{"formula": "rhombohedral ZnSiAs2", "sg": "No. 160", "xc": "r2SCAN meta-GGA", "volume per atom [Å3/atom]": 21.8}
{"formula": "tetragonal TbNi2Ge2 (103)", "sg": "No. 139", "xc": "RPBE", "E_ads(C) from RPBE [eV]": 2.69, "E_ads(O) from RPBE [eV]": -0.80, "RPBE adsorption energy difference E_ads(C) − E_ads(O) [eV]": 3.49}
{"formula": "orthorhombic RbVO3", "sg": "No. 57", "xc": "DD-r2SCANH with spin-orbit coupling", "DD-r2SCANH minimum direct gap minus fundamental gap [eV]": 0.02}
{"formula": "cubic Li2WO4", "sg": "No. 227", "xc": "r2SCAN meta-GGA", "crystallographic density D_x [g/cm3]": 5.78, "decomposition energy ΔE_d (compound minus competing phases) [meV/atom]": 19, "E_coh [eV per atom]": 5.62}
{"formula": "orthorhombic Ba2CdF6", "sg": "No. 71", "xc": "r2SCAN meta-GGA", "crystallographic density D_x [g/cm3]": 5.33, "E_coh [eV per atom]": 4.72}
{"formula": "rhombohedral Sr2AsI", "sg": "No. 166", "case": "hydrogen interstitial defect (H(i))", "xc": "r2SCAN+rVV10, against HSE06's band edges", "defect donor level below the conduction band edge [eV]": 0.82, "acceptor level above the VBM [eV]": 1.28, "trap depth of the deepest defect level, relative to the nearest band edge [eV]": 0.82}
{"formula": "B2 ScMg (210)", "sg": "No. 221", "xc": "r2SCAN meta-GGA", "surface energy [J/m²]": 1.18}
{"formula": "ScInF6", "sg": "R-3", "xc": "r2SCAN meta-GGA", "volume per atom [Å3/atom]": 15.3}
{"formula": "PdPtIn", "sg": "C2/m", "xc": "r2SCAN meta-GGA", "theoretical band gap [eV]": 0.00}
{"formula": "rhombohedral BaSO4", "sg": "No. 160", "xc": "r2SCAN meta-GGA", "net magnetization [μB per atom]": 0.00}
{"formula": "WSe2: monolayer WSe2 with 3 Si added and 2 Se removed, structure 285c5d", "xc": "r2SCAN meta-GGA", "E_rel (start = 0) [eV]": -1.62}
{"formula": "rhombohedral ZnAl2Se3S (0001)", "sg": "No. 166", "xc": "band alignment in G0W0 (on r2SCAN's bands)", "quasiparticle ionisation energy (IE) from G_0W_0 [eV]": 6.33, "E_vac − E_CBM (G_0W_0) [eV]": 3.24}
{"formula": "four-coordinate vacancy with one Sn neighbor in the polar phase of HfO2 at a relative chemical potential Δμ(O) of −3 eV", "xc": "VASP (HSE06 single points, Freysoldt)", "first-electron trap depth [eV]": 2.94, "optical ionisation energy of the first captured electron [eV]": 4.56, "effective correlation energy U_eff [eV]": -0.443}
{"formula": "cubic Ni3P", "sg": "No. 221", "xc": "GGA-PBE", "net magnetization [μB per atom]": 0.00}
{"formula": "hexagonal GdNiAs", "sg": "No. 187", "xc": "r2SCAN meta-GGA", "enthalpy of formation [eV per atom]": -1.13}
{"formula": "hexagonal Pt2ZnSi", "sg": "No. 194", "xc": "r2SCAN meta-GGA", "net magnetization [μB per atom]": 0.00}
{"formula": "tetragonal DyNi2Ge2 (103)", "sg": "No. 139", "xc": "PET-MAD (on structures that it relaxed, not DFT)", "energy barrier for dissociating gaseous N2 on the surface from a machine learning force field (MLFF), with structures optimised by the same model [eV]": 2.25, "ΔE‡(N2* dissociation, MLIP//MLIP) [eV]": 2.67}
{"formula": "tetragonal HfV2Ga4 (101)", "sg": "No. 139", "xc": "r2SCAN meta-GGA", "surface energy [J/m²]": 1.61}
{"formula": "orthorhombic AgTe3I", "sg": "No. 53", "xc": "HSE06 hybrid DFT", "theoretical smallest valence-to-conduction band separation at the same k-point [eV]": 1.56}
{"formula": "orthorhombic Sc2Pt2Hg (001)", "sg": "No. 51", "xc": "r2SCAN+rVV10", "surface energy [J/m²]": 0.64}
{"formula": "arsenic-doped WSe2 with a dopant concentration of 10^19.7 cm⁻³, annealed at 425 °C after growth at 1100 °C, an anion share of 0.15 and a hydrogen partial pressure of 10^−3.5 bar", "xc": "HSE06 defect energies with mass action", "remark": "in holes, at the solubility limit", "doping limit in cm⁻³ (log10)": 19.06}
{"formula": "Pt2ZrSn", "sg": "Fm-3m", "case": "(331) surface", "xc": "r2SCAN meta-GGA", "remark": "perhaps lowered by a distortion", "surface energy [J/m²]": 1.08}
{"formula": "Sc2O2IBr", "sg": "C2/m", "xc": "HSE06+D3", "net magnetization [μB per atom]": 0.00}
{"formula": "triclinic Tl3GaS3", "sg": "No. 2", "xc": "the Wannier-Mott model (on r2SCAN's masses and permittivity)", "remark": "by the Wannier-Mott model", "theoretical excitonic binding energy entering the optical bandgap [eV]": 0.04}
{"formula": "TaPt5Si", "sg": "P4/mmm", "xc": "r2SCAN meta-GGA", "crystallographic density D_x [g/cm3]": 18.12, "decomposition energy ΔE_d (compound minus competing phases) [meV/atom]": 7, "E_coh [eV per atom]": 6.62, "Fermi-level density of states [per eV per atom]": 0.35}
{"formula": "tetragonal LaOBr", "sg": "No. 129", "xc": "r2SCAN meta-GGA", "volume per atom [Å3/atom]": 21.8, "lab value": "volume 21.31 Å³/atom (diffraction)"}
{"formula": "tetragonal NaHf3Pd4Pt", "sg": "No. 129", "xc": "r2SCAN+rVV10", "volume per atom [Å3/atom]": 18.3}
{"formula": "CaZn2As2", "sg": "P-3m1", "xc": "r2SCAN meta-GGA", "enthalpy of formation [eV per atom]": -0.81}
{"formula": "Si:In ([In] = 10^17.15 cm⁻³) grown at 1050 °C", "xc": "Our DFT code (r2SCAN)", "remark": "in holes, at the solubility limit", "doping limit in cm⁻³ (log10)": 17.66}
{"formula": "tetragonal NaLi4H5", "sg": "No. 87", "xc": "GGA-PBEsol", "crystallographic density D_x [g/cm3]": 1.01}
{"formula": "tetragonal Zr3TlH5", "sg": "No. 129", "case": "spin polarisation off", "xc": "r2SCAN+rVV10", "crystallographic density D_x [g/cm3]": 7.68, "E_coh [eV per atom]": 4.07, "Fermi-level density of states [per eV per atom]": 0.198}
{"formula": "monoclinic CaNd2Pd2", "sg": "No. 12", "xc": "r2SCAN meta-GGA", "enthalpy of formation [eV per atom]": -0.64}